Computed values

trigonal HgTe (mercury telluride) (P3221, No. 154), at 0.5 GPa by GW (G0W0 from PBE) => calculated smallest direct gap 1.169 eV; vs experimental value: HgTe (F-43m) at ambient pressure: band gap 0 eV (a semimetal, at an unstated temperature)
orthorhombic SnGeN2 (Ima2, No. 46), +1% biaxial strain in the (001) plane, other dimensions held by PBE+D3 => calculated smallest direct gap 1.603 eV
cubic LaSrAlTiO6 (F-43m, No. 216) by HSE06 => calculated smallest direct gap 4.491 eV
tetragonal Sb2OSe2 (P4/nmm, No. 129) by B3LYP (remark: doubtful: the step to a band edge, which was taken from another method's bands, may not hold here) => calculated smallest direct gap 0.614 eV